Calculated properties

Within SevenNet-0 (machine-learned potential), PbReF6 (R-3m) is found to have an average volume per atom of 14.6 Å^3/atom.
Within PET-OMat-S (machine-learned potential), D019 Co3Mo (P63/mmc) (biaxially strained by -0.5% in the (0001) plane) is found to have an average volume per atom of 11.4 Å^3/atom. As measured, unstrained Co3Mo (P63/mmc) has a volume of 11.69 Å³/atom (diffraction).
NaHS (P4/nmm) was studied in r²SCAN+D4, where its average volume per atom equals 18.9 Å^3/atom.
NpN (P63/mmc) was studied in HSE06 hybrid DFT (remark: doubtful), where its average volume per atom equals 16.2 Å^3/atom.
Within DFT (PBEsol), Cu9FeTi2 (P4/mmm) is found to have an average volume per atom of 12.3 Å^3/atom.
Pb2Zr (Fddd) was studied in DFT (PBEsol), where its average volume per atom equals 26.3 Å^3/atom.
Within r2SCAN meta-GGA, VMoTiO6 (P-31c) is found to have an average volume per atom of 10.3 Å^3/atom.
CuGeP2 (Pmm2) was studied in SevenNet-0 (machine-learned potential), where its average volume per atom equals 19.2 Å^3/atom.